DFT results

Formula & Space group & Method & Volume [Å³ per atom] & lab value \\
\hline
Y2Sc2SnSiO & #129 & r²SCAN & 22.3 & - \\
ScHfOs2 & #225 & PBEsol & 16.4 & - \\
tin selenide (SnSe) & #65 & r²SCAN+rVV10 & 26.4 & SnSe (Fm-3m): volume 27.27 Å³/atom (diffraction) \\
ordered Sn0.1Si0.9 & #44 & r²SCAN & 21.4 & - \\
Ta2Mo2O11 & #12 & r²SCAN+rVV10 & 12.9 & - \\
Mg2Zn2(NH2)3F5 & P1 & HSE06 & 13.7 & - \\
Ba8Ga3 & #12 & r²SCAN+rVV10 & 41.9 & - \\
Y23HfTaMo3O48 & #1 & r²SCAN & 13.4 & - \\
zinc metaborate (ZnB2O4) & #82 & HSE06 & 8.3 & - \\
GdSnI8O23F & #1 & r²SCAN+rVV10 & 16.1 & - \\
BaSi2 & P4332 & r²SCAN & 25.5 & BaSi2 (P-3m1): volume 25.20 Å³/atom (diffraction) \\
Ti2Ir2PtZn & C2/m & r²SCAN & 14.6 & - \\